According to r2SCAN meta-GGA, AlB2-type MgB2 (P6/mmm) has a shear modulus (isotropic average) of 129 GPa, an effective isotropic Young modulus Y of 303 GPa, a ν_iso of 0.173, an elastic constant C11 of 450 GPa, an elastic constant C12 of 51.6 GPa and an elastic constant C13 of 34.5 GPa. Experiment gives it a shear modulus of 115.6 GPa (polycrystal, 295 K, resonant ultrasound spectroscopy), a Young's modulus of 272.5 GPa (ceramic, resonant ultrasound spectroscopy) and a Poisson's ratio of 0.183 (ceramic, resonant ultrasound spectroscopy).

At the vdW-DF2 level, BaZnF₄ (Cmc2₁) shows a shear modulus (isotropic average) of 22.8 GPa, an effective isotropic Young modulus Y of 60.2 GPa, a ν_iso of 0.317, an elastic constant C11 of 116 GPa, an elastic constant C12 of 42.3 GPa and an elastic constant C13 of 59.2 GPa.

According to RPBE, K₂Mg(CO₃)₂ (R-3m) has a shear modulus (isotropic average) of 22.0 GPa, an effective isotropic Young modulus Y of 54.5 GPa, a ν_iso of 0.241, an elastic constant C11 of 118 GPa, an elastic constant C12 of 41.7 GPa and an elastic constant C13 of 10.2 GPa.

At the vdW-DF3-opt2 level, KCN (Pmmn) shows a shear modulus (isotropic average) of 6.27 GPa, an effective isotropic Young modulus Y of 16.9 GPa and a ν_iso of 0.349.